Pt3S2Se4 (space group P-3m1, trigonal) was studied in PBE+D3(BJ), where its lattice constant a equals 3.707 Å and its c lattice constant equals 14.33 Å.
Within HSE06@PBE, a (100) slab of ordered InP0.8As0.2 (space group Imm2, orthorhombic) (4.2 Å film) is found to have a VBM depth below vacuum of 5.75 eV.
Within revPBE, a (11-20)-oriented film of AsP (about 9 Å thick, with Si for the outermost As) is found to have a work function φ of 4.89 eV.
ordered Zn0.25Cd0.75S (space group P-43m, cubic) was studied in DFT-PBEsol, where its formation enthalpy equals -0.68 eV atom⁻¹.
A neutral missing Ti atom (site 1 of 2) in TaTi3Se8 (space group P-3m1, trigonal) (36-atom cell, from the pure elements) was studied in PBE+D3(BJ), where its formation energy equals 5.75 eV.
Within DFT (LDA), Zr3S2Se2Te2 (space group C2, monoclinic) is found to have a mean density of states in a window of roughly ±0.4 eV centred on EF of 0.194 states/eV per atom.
Within DFT-PBEsol, Sn2ZrTiO6 (space group P4mm, tetragonal) is found to have a me* of 0.32 m_0.
Within DFT-PBE, a (11-20) slab of RhCo (space group R-3m, rhombohedral) (7.9 Å film) is found to have a mean nearest-neighbour distance of 2.484 Å, a z_max − z_min of the slab's atomic positions of 6.521 Å and a minimum interatomic distance of 2.399 Å.
As measured, H4NBr (solid, Pm-3m) has a formation enthalpy of -271 kJ/mol, or -0.468 eV/atom (298 K). H4NBr (space group P-43m, cubic) was studied in TPSS (remark: doubtful: it includes the strain energy of another functional's geometry), where its formation enthalpy equals -0.48 eV atom⁻¹.
Within AM05, TiCoGe (space group P-62m, hexagonal) is found to have a formation enthalpy of -0.67 eV atom⁻¹.
A (001) film of ZrGeO4 (about 10 Å thick, with Se for the outermost O) was studied in AM05, where its VBM depth below vacuum equals 4.72 eV.
A (11-20) slab of In3Al2P2As3 (space group R3m, rhombohedral) (6.2 Å film) was studied in DFT-PBEsol, where its calculated min. direct gap equals 0.616 eV.
A (010) slab of Ta3CN2 (space group Ama2, orthorhombic) (13.6 Å film) was studied in PET-OMat-S (machine-learned potential), where its γ_surf equals 3.00 J/m2.
NbWSi4 (space group C2/m, monoclinic) was studied in DFT-PBE, where its mean density of states in a window of roughly ±0.2 eV centred on EF equals 0.264 states/eV per atom.
As measured, TiSi2 (Fddd) has a work function of 3.95 eV. A (100) slab of C54-TiSi2 (6.0 Å film) was studied in DFT-PBE, where its work function φ equals 3.99 eV.
A (110) slab of Mo5As4 (space group I4/m, tetragonal) (13.5 Å film) was studied in DFT (r2SCAN) (remark: doubtful: it includes the strain energy of another functional's geometry), where its γ_surf equals 1.06 J/m2.
Within DFT-PBE, a (11-20) slab of InGaAsSb (space group R3m, rhombohedral) (8.8 Å film) is found to have a VBM depth below vacuum of 4.73 eV.
Within DFT-PBEsol, a (110) slab of Heusler ScCu2In (space group Fm-3m, cubic) (8.9 Å film) is found to have a mean density of states in a window of roughly ±0.2 eV centred on EF of 0.577 states/eV per atom.
Within DFT-PBEsol, a neutral missing O atom (site 2 of 3) in CoV2O6 (space group C2/m, monoclinic) (27-atom cell) is found to have a M_tot per cell of 9 μ_B and a maximum site-projected spin moment of 2.142 μ_B.
Neutral antisite Ni on the Mn sublattice in MnCoNi6 (space group P4/mmm, tetragonal) (32-atom cell, from the pure elements) was studied in PET-OMat-S (machine-learned potential), where its formation energy equals 0.50 eV.
Se-site P in a sheet of MoSe2 (12.5% P) was studied in PW91 (remark: doubtful), where its work function φ equals 5.42 eV.
The (11-20) surface of ScNbC2 (space group R-3m) (9.5 Å film) was studied in DFT-PBEsol, where its γ_surf equals 3.18 J/m2.
ordered Hf0.8Zr0.2C (space group Immm, orthorhombic) was studied in DFT-PBEsol, where its formation enthalpy equals -1.00 eV atom⁻¹.
A (010) slab of Hf2CN (space group Pmmn, orthorhombic) (9.1 Å film) was studied in DFT-PBEsol, where its mean nearest-neighbour distance equals 2.191 Å, its z_max − z_min of the slab's atomic positions equals 6.893 Å and its minimum interatomic distance equals 2.091 Å.
A neutral Ta interstitial in Ta2O5 (space group Cmmm) (28-atom cell, Ta-rich) was studied in DFT (r2SCAN), where its formation energy equals 3.11 eV.
As measured, MgO (Fm-3m) has a volume of 9.28 Å³/atom (77 K, diffraction). Within PET-OMAD-S (machine-learned potential), B3 MgO is found to have an average volume per atom of 12.0 Å³/atom.
Within PBE+D3(BJ), 1T-SnS2 is found to have a reciprocal of the direction-averaged inverse hole effective mass of 0.701 m_0.
Experimentally, WS2 (R3m) has an ionisation energy of 5.74 eV (film, 1 layer). Within HSE06@PBE, a freestanding sheet of 3R-WS2 (space group R3m, rhombohedral) (3 layers) (remark: doubtful) is found to have a VBM depth below vacuum of 5.20 eV.
A neutral missing Fe atom in orthorhombic FeS2 (48-atom cell) was studied in DFT (r2SCAN), where its mean outward relaxation of the nearest neighbours around the defect equals 0.054 Å and its largest atomic shift in the host crystal equals 0.081 Å.
Within DFT-PBE, Sb-site Ge (next to 2 Al and 2 In) in InGaAl2Sb4 (space group P-4m2, tetragonal) (12.5% Ge) is found to have a lattice constant a of 4.401 Å, a c lattice constant of 12.71 Å, a doped-site bond distance d_avg, averaged over the 4 nearest neighbours of 2.598 Å and a ΔV_atom/V_atom of -2.578 %.
The (010) surface of GaAl3S6 (space group Cm) (7.2 Å film) was studied in DFT-PBEsol, where its mean nearest-neighbour distance equals 2.233 Å, its z_max − z_min of the slab's atomic positions equals 6.002 Å and its minimum interatomic distance equals 2.186 Å.
The (11-20) surface of PdTeSe (space group P3m1) (7.8 Å film) was studied in PET-OMAD-S (machine-learned potential), where its γ_surf equals 0.82 J/m2.